HgSn$_4$Se$_4$ in C2/m by r2SCAN+rVV10 => magnetic moment 0.00 Bohr magnetons per atom
ScI$_2$ in P$\bar{3}$m1 by r2SCAN+D4 => volume 34.6 A^3/atom
BiMn$_3$(IO$_3$)(SeO$_3$)$_7$ in P1 by HSE06 => computed VBM–CBM gap 2.06 eV
Mg$_{22}$SnTe$_{24}$(010) surface in Amm2 by r2SCAN => specific surface energy 0.40 J m-2
NaGdI$_4$ in P2/m by an estimate of Ce³⁺'s light (PBEsol ΔSCF and a learned potential's force constants) => Ce(III) luminescence Stokes shift (est.) 0.23 eV, estimated FWHM of each of the two Ce³⁺ emission bands at 300 K 183 meV
Be$_5$Sb$_2$Te$_4$(110) surface in Pnma by r2SCAN+rVV10 => specific surface energy 0.62 J m-2
IrSiS in P21/c, carriers: holes by HSE06 without spin-orbit coupling, averaged at 300 K, over all directions => direction-averaged hole mass m$_h$* from HSE06 without SOC 0.41 m₀
Al$_3$AsS$_3$ in Pmn2$_1$ by r2SCAN+rVV10 => ρ$_{calc}$ 2.70 g/cm³, E$_{compound}$ − E$_{competing}$ phases 40 meV atom⁻¹, E$_{coh}$ 4.39 eV atom⁻¹
ZnNiMnO4 in Imma by r2SCAN+U => volume 10.2 A^3/atom
Lu$_2$Os(001) surface in I4/mmm by r2SCAN => specific surface energy 0.76 J m-2
LiBaPt(001) surface in P4/nmm by r2SCAN+rVV10 => specific surface energy 0.48 J m-2
CaBiO(CO$_3$)F in Pcca by a hybrid's calculation of manganese's light (HSE06 ΔSCF on r2SCAN+U's structure, scaled to measurement) => E$_{em}$(Mn²⁺) 2.31 eV
Al3TaN4 in P63mc, (20-23) surface by r2SCAN (remark: may be polar) => specific surface energy 2.28 J m-2
UZr$_3$C$_4$ in Cmmm by r2SCAN => formation enthalpy -0.82 eV atom⁻¹
Cs6InGaNb8W8O48 in P1 by r2SCAN+U => rigidity modulus 49 GPa, E 125 GPa
Ti$_4$Fe$_3$Cd$_2$ in I4/mmm by r2SCAN (remark: the magnetic order is undecided) => largest atom-resolved magnetic moment 1.73 Bohr magnetons, magnetic polarization J 0.00 T, abs(P(E$_F$)) 0.00 %
NbPt$_7$B(100) surface in P4/mcc by LDA => workfunction 5.63 eV
KY3O4F2 in P-3m1, (0001) surface by r2SCAN+rVV10 => specific surface energy 0.71 J m-2
W3Ga2Si4 in I4/mmm by r2SCAN+rVV10 => computed VBM–CBM gap 0.00 eV
In4SbTe3 in Pm-3m, interstitial H by r2SCAN+rVV10 => M$_{tot}$(host cell + one H atom) − M$_{tot}$(host cell) 0.00 Bohr magnetons
CoGaAl2 in Cmcm by r2SCAN => surface energy of the most stable facet and termination 1.02 J m-2, WF of the most easily formed facet in its most stable termination 4.64 eV, top-view Al coverage of the most stable facet 1 %
KY$_4$Ge$_5$ in Cmcm by r2SCAN => surface energy of the most stable facet and termination 0.10 J m-2
Y2Zr2O7 in Fd-3m by DD-r2SCANH with spin-orbit coupling => DD-r²SCANH direct–fundamental gap difference E$_g$,dir − E$_g$ 0.02 eV
Li20Al4H7F25 in R3 by r2SCAN => ρ$_{calc}$ 2.28 g/cm³, E$_{compound}$ − E$_{competing}$ phases 48 meV atom⁻¹, E$_{coh}$ 4.20 eV atom⁻¹